{"compound": "WSSe", "space_group": "R3m, #160", "system": "sheet, layer count 2", "experiment": "WSSe (alloy, P63/mmc): optical gap = 1.77 eV (1 layer, micro-photoluminescence peak)", "method": "LAK", "calculated minimum direct band gap [eV]": 1.367}